Simulation summary

[PET-OMat-S (machine-learned potential)] monoclinic Pb5Se4Te (space group C2/m): E_f = -0.53 eV/atom
[SevenNet-l3i5 (machine-learned potential)] monoclinic Al3InAsPSb2 (space group Cm): E_f = -0.28 eV/atom
[PET-MAD-S 1.6+D3(BJ) (machine-learned potential)] monoclinic MoW2S6 (space group Cm): E_f = -1.03 eV/atom
[DFT (LDA)] monoclinic gallium monotelluride (space group C2/m) (remark: doubtful: it includes the strain energy of another functional's geometry): E_f = -0.34 eV/atom [experiment: formation enthalpy = -0.40421 eV/atom (298 K, calorimetry)]
[DFT (LDA)] CaFe2PAs (space group I4mm) (remark: doubtful: it includes the strain energy of another functional's geometry): E_f = -0.74 eV/atom
[DFT-PBEsol] monoclinic NiSeS (space group P21/c): E_f = -0.31 eV/atom
[DFT (LDA)] cubic Rh2CdO4 (space group Fd-3m): E_f = -1.27 eV/atom
[MACE-MPA-0 (machine-learned potential)] Sr4CuCoN4 (space group C2/m): E_f = -0.55 eV/atom
[PBEsol+D3] hexagonal Sr2Br3I (space group P-6m2) (remark: doubtful: it includes the strain energy of another functional's geometry): E_f = -2.05 eV/atom
[DFT-PBEsol] trigonal CoNiS2 (space group P-3m1): E_f = -0.41 eV/atom
[DFT (LDA)] trigonal Ge2P2Te (space group P-3m1), atomically thin sheet, layer number N = 1: E_f = 0.17 eV/atom
[DFT-PBE] rhombohedral YScO3 (space group R32) (remark: doubtful: it includes the strain energy of another functional's geometry): E_f = -3.50 eV/atom
[SevenNet-0 (machine-learned potential)] TiGeSi (space group C2/c): E_f = -0.51 eV/atom
[DFT-PBEsol] trigonal PdNa2C2 (space group P-3m1): E_f = 0.08 eV/atom
[PET-MAD-S 1.6 (machine-learned potential)] Sn4ZrHf3Se16, atomically thin sheet: E_f = -0.93 eV/atom
[MACE-MPA-0 (machine-learned potential)] zinc blende indium monobismuthide: E_f = 0.02 eV/atom
[optB88-vdW] β-YPS: E_f = -3.46 eV/atom
[DFT-PBE] triclinic Sn4S3O5 (space group P1): E_f = -0.91 eV/atom
[WC] tetragonal PtLaGe (space group I41md) (remark: doubtful: it includes the strain energy of another functional's geometry): E_f = -1.08 eV/atom
[DFT (LDA)] NaCl-type rubidium hydride: E_f = -0.40 eV/atom [experiment: formation enthalpy = -52.3 kJ/mol (powder, tabulated standard enthalpy of formation)]
[DFT (LDA)] monoclinic TaWS3Se (space group Pm) (remark: doubtful: it includes the strain energy of another functional's geometry): E_f = -1.02 eV/atom
[PET-MAD-S 1.6 (machine-learned potential)] CuAl5 (space group Cmmm): E_f = -0.04 eV/atom
[DFT-r2SCAN] InGaZnO4 (space group R3m): E_f = -1.88 eV/atom
[r2SCAN+rVV10] monoclinic WNbTaS6 (space group Cm), atomically thin sheet, layer number N = 1 (remark: doubtful: it includes the strain energy of another functional's geometry): E_f = -1.12 eV/atom